Simulation summary

Q: What does HSE06 give for Cs2PaUSe6 [Fm-3m]?
A: The calculated electronic band gap is 1.0 eV.

Task: estimate the HSE06 result for NiFe3Si [P213, no. 198].
Answer: calculated electronic band gap 0.0 eV

Q: What does GW (G0W0@r2SCAN) give for Sn3PO4F3 [R3, no. 146]?
A: The calculated electronic band gap is 6.2 eV.
Measurements on Sn3PO4F3 (R3) find an optical gap of 4.31 eV (at room temperature, by diffuse reflectance, on a powder).

Q: What does HSE06 give for TlAg2(CO3)2 [P-1]?
A: The calculated electronic band gap is 0.9 eV.

Task: estimate the HSE06 result for ThCu2Cs2Te4 [C2/m, no. 12].
Answer: calculated electronic band gap 1.0 eV

Q: What does r2SCAN+rVV10 give for PaTl3S4 [Cmmm, no. 65]?
A: The calculated electronic band gap is 0.6 eV.

Q: What does HSE06 give for ScSnF7 [P21]?
A: The calculated electronic band gap is 7.4 eV.

Task: estimate the r2SCAN+rVV10 result for C14H14O3P2S [P-1].
Answer: calculated electronic band gap 3.4 eV

Task: estimate the r2SCAN+rVV10 result for NpAuTlTe3 [P21/m, no. 11].
Answer: calculated electronic band gap 0.0 eV

Q: What does HSE06 give for NiAs-type CrSe?
A: The calculated electronic band gap is 0.0 eV.

Q: What does r2SCAN+U give for CoLiK2F6 [Immm, no. 71]?
A: The calculated electronic band gap is 2.4 eV.

Task: estimate the r2SCAN+rVV10 result for TbLaNBr3 [C2/m, no. 12] (remark: 4f levels left out).
Answer: calculated electronic band gap 2.1 eV

Q: What does HSE06 give for Cs2TiI6O18 [R-3, no. 148]?
A: The calculated electronic band gap is 4.0 eV.

Q: What does r2SCAN+U give for Np3MgTl2O12 [P-1, no. 2]?
A: The calculated electronic band gap is 1.4 eV.

Q: What does r2SCAN give for Pt8MnLa3 [R3m, no. 160]?
A: The calculated electronic band gap is 0.0 eV.

Q: What does HSE06 give for VScMgS4 [Imma, no. 74]?
A: The calculated electronic band gap is 1.9 eV.

Q: What does HSE06 give for V2HfMnO6 [P1, no. 1]?
A: The calculated electronic band gap is 2.5 eV.

Q: What does HSE06 give for ZnCaBaSb2 [Cmc21, no. 36]?
A: The calculated electronic band gap is 0.5 eV.

Q: What does r2SCAN+rVV10 give for YbSrI2F2 [P4mm, no. 99]?
A: The calculated electronic band gap is 0.9 eV.

Task: estimate the HSE06 result for Rh2PdCuO6 [Cmmm, no. 65].
Answer: calculated electronic band gap 0.0 eV

Task: estimate the HSE06 result for Y2DyK3S6 [C2/m, no. 12] (remark: 4f levels left out).
Answer: calculated electronic band gap 3.3 eV

Task: estimate the r2SCAN result for Ca3ThZr2N6 [C2/m].
Answer: calculated electronic band gap 1.2 eV

Task: estimate the HSE06 result for Ti11Ba4O26 [P1, no. 1].
Answer: calculated electronic band gap 4.5 eV

Task: estimate the HSE06 result for In2CaP2 [P63/mmc, no. 194].
Answer: calculated electronic band gap 1.1 eV